Formula & Space group & System & Theory & Remark & Result & experimental value \\
\hline
Al$_2$GaP$_3$ & Cc, no. 9 & +3.6% biaxial strain in the (010) plane & GFN1-xTB (tight binding) & - & E$_{strain}$ 23.81 meV atom⁻¹; average in-plane stress (tensile positive) 4.664 GPa & - \\
W2MoO9 & Cmmm & - & DFT (PBEsol) & - & mean atomic volume 15.0 Å3/atom & - \\
CrLaMgO$_4$ & P4/nmm, no. 129 & - & PBE+U & - & a-axis length 4.071 angstrom; lattice constant c 10.27 angstrom & - \\
MoReSe$_8$W$_2$ & P3m1, no. 156 & at 6 GPa & DFT (PBE) & - & net magnetic moment μ 0.00 μB/atom & - \\
stishovite (SiO2) & P42/mnm & - & r2SCAN meta-GGA & doubtful: it includes the strain energy of another functional's geometry & formation enthalpy -2.80 eV atom⁻¹ & formation enthalpy = -874.4 kJ/mol, or -3.0207 eV/atom (stishovite, 298 K) \\
ordered Ga$_{1.5}$Al$_{0.5}$O$_3$ & R3, no. 146 & +1% biaxial strain in the (0001) plane & SCAN & - & calculated smallest valence-to-conduction band gap at the same k-point 3.607 eV & Ga1.5Al0.5O3 (alloy, monoclinic beta, C2/m): band gap = 5.15 eV (film, XPS energy loss onset) \\
Si$_6$TiWZr & P2, no. 3 & -1.5% biaxial strain in the (001) plane & LAK & - & density of states N(E) averaged over approximately E$_F$ ± 0.2 eV 0.220 states/eV per atom & - \\
CaLa$_2$O$_6$Sn & R-3, no. 148 & - & HSE06 hybrid DFT & - & calculated smallest valence-to-conduction band gap at the same k-point 5.781 eV & - \\
O$_4$TiV & - & two-dimensional (2D) nanosheet, -1.5% uniaxial strain in its plane, at right angles to a shortest lattice vector & CHGNet 0.3.0 (machine-learned potential) & - & E$_{strain}$ 0.521 meV atom⁻¹; in-plane uniaxial stress (+ tensile, − compressive) -0.651 N/m & - \\
ordered TiTa$_{0.5}$Nb$_{0.5}$Ru$_2$ & P4/mmm, no. 123 & +2.4% biaxial strain in the (001) plane, other dimensions held & DFT (PBE) & doubtful & E$_{strain}$ 26.29 meV atom⁻¹ & - \\
ordered Hf$_{0.5}$Zr$_{0.5}$C & R-3m, no. 166 & - & DFT (PBE) & - & mean atomic volume 12.7 Å3/atom & - \\
tetragonal CaTiO3 & I4/mcm & - & DFT (PBEsol) & doubtful: it includes the strain energy of another functional's geometry & formation enthalpy -3.25 eV atom⁻¹ & CaTiO3 (Pnma): formation enthalpy = -397.4 kcal/mol \\
MgN$_2$Sn & R3m, no. 160 & +3% uniaxial strain along [0001] & DFT (PBE) & - & lowest optical-branch frequency at the BZ center (negative for an imaginary mode) 121.7 cm^-1 & - \\
O$_5$Sn$_2$Zn$_3$ & Imm2, no. 44 & - & DFT (PBE) & doubtful & hole conductivity effective mass (directional harmonic mean) 1.726 m_e & - \\
Al$_4$GaN$_6$Y & Cm, no. 8 & - & DFT (PBEsol) & - & mass density 4.148 g/cm³; nearest-neighbor distance averaged over all atoms 1.919 angstrom; a-axis length 11.77 angstrom; b-axis length 3.225 angstrom; lattice constant c 7.607 angstrom; interaxial angle β in the conventional cell 103.5 degrees & - \\
Hf$_2$N$_4$TiV & P4mm, no. 99 & at 2 GPa & AM05 & - & density of states N(E) averaged over approximately E$_F$ ± 0.2 eV 0.497 states/eV per atom & - \\
CsPbClBr2 & P4/mmm & - & MS2 & - & average electron effective mass 0.19 m_e & - \\
Al$_2$BGaN$_4$ & P3m1, no. 156 & - & DFT (PBEsol) & - & average electron effective mass 0.33 m_e & - \\
La$_2$O$_2$Se & P-3m1, no. 164 & - & vdW-DF-cx & - & mean atomic volume 20.5 Å3/atom & volume = 20.44 Å³/atom (diffraction) \\
AlB$_3$P$_4$ & P-6m2, no. 187 & - & PBE+D3(BJ) & - & mean atomic volume 17.6 Å3/atom & - \\
AlNbO$_6$Sr$_2$ & P4/mmm, no. 123 & on the lattice of Sr2ScNbO6 & DFT-LDA & - & average electron effective mass 0.40 m_e & - \\
AgIn$_2$N & P4/mmm, no. 123 & - & PET-OMat-S (machine-learned potential) & - & elastic constant C$_{11}$ 57.69 GPa; elastic constant C$_{12}$ 33.08 GPa; elastic constant C$_{13}$ 28.43 GPa; elastic constant C$_{33}$ 117.2 GPa; elastic constant C$_{44}$ 4.75 GPa & - \\
WTiO4 & Cmmm & - & r²SCAN+rVV10 & - & density of states N(E) averaged over approximately E$_F$ ± 0.2 eV 0.612 states/eV per atom & - \\
MnFeCo3Pd3 & Pmmm & - & DFT (PBE) & - & density of states N(E) averaged over approximately E$_F$ ± 0.2 eV 1.120 states/eV per atom; spin polarization near the Fermi level -18.32 %; highest spin magnetic moment among all atomic sites 2.997 Bohr magnetons & - \\